DFT results

| Crystal | Symmetry | System | lab value | Method | Remark | Volume [Å³/atom] |
|---|---|---|---|---|---|---|
| Y₃Sc₂InN₆ | Cm | -2% isotropic strain within the (001) plane | - | SevenNet-l3i5 (machine-learned potential) | - | 13.2 |
| Co₃Al₂GeO₈ | Imm2 | -2.25% [100] uniaxial strain | - | rigid-ion Morse (force field) | - | 9.7 |
| CsBiF₄ | R-3m | under 3 GPa pressure | - | DFT (LDA) | - | 17.6 |
| SnSb | P4/mmm | +0.75% uniaxial strain along [110] | unstrained SnSb (Fm-3m): volume = 28.79 Å³/atom (diffraction) | PET-OMAD-S (machine-learned potential) | - | 28.3 |
| RuPdZnPb | P4mm | - | - | DFT (LDA) | - | 15.7 |
| Mg₅Cd₂O₇ | C2/m | - | - | DFT (r2SCAN) | - | 10.5 |
| cubic CsPbCl3 | Pm-3m | - | volume = 35.22 Å³/atom (diffraction) | DFT (r2SCAN) | - | 36.6 |
| ordered Ge₀.₂Si₀.₈ | R3m | -2% [0001] uniaxial strain | - | PET-OMAD-S (machine-learned potential) | - | 20.3 |
| ordered InAs₀.₅Sb₀.₅ | P3m1 | - | - | MACE-MPA-0 (machine-learned potential) | - | 32.9 |
| ordered Sc₀.₈₇₅In₀.₁₂₅N | P2/m | +3% isotropic strain within the (001) plane | - | DFT-PBE | - | 12.3 |
| NaCuH₂S₂ | Pccm | - | - | PBE+D3(BJ) | doubtful: it relaxed to a cell whose proportions differ from the given one's by over 8% | 15.4 |
| La₂NiAlO₆ | R-3 | - | - | DFT-PBE | - | 11.4 |
| Hf3ZrS3Se5 | P3m1 | +2.4% biaxial strain in the (0001) plane | - | PBE+D3(BJ) | - | 24.1 |
| LuMn₄Al₈ | I4/mmm | under 2 GPa pressure | - | DFT (r2SCAN) | - | 14.0 |
| CsKGe2Br6 | Pm | -1% uniaxial strain along [100] | - | DFT (r2SCAN) | - | 36.4 |
| Cd₃B₂Pb₃C₂ | P-6m2 | - | - | PET-OMAD-S (machine-learned potential) | - | 19.1 |
| Pb2HfTiO6 | Pmm2 | - | - | DFT-PBE | - | 13.8 |
| VPtS2Se2 | P2/m | - | - | PBE+D3(BJ) | - | 18.8 |
| InAg₇S₄ | C2/m | - | - | DFT-PBEsol | - | 23.3 |
| C | Fd-3m | -1% isotropic strain within the (001) plane | unstrained C (Fd-3m): volume = 5.67 Å³/atom (323 K, diffraction) | DFT (r2SCAN) | - | 5.6 |
| CSi₄ | R-3m | - | - | PET-OMAD-S (machine-learned potential) | - | 15.8 |
| Cs₂PtCl₃F₃ | Fmm2 | - | - | optB88-vdW | - | 25.0 |
| SrZn₂As₂ | P-3m1 | - | - | MACE-MPA-0 (machine-learned potential) | - | 23.0 |
| alpha-Bi₂SeO₅ | Aem2 | +0.5% [001] uniaxial strain | unstrained Bi2SeO5 (Aem2): volume = 15.91 Å³/atom (293 K, diffraction) | SevenNet-l3i5+D3(BJ) (machine-learned potential) | - | 16.0 |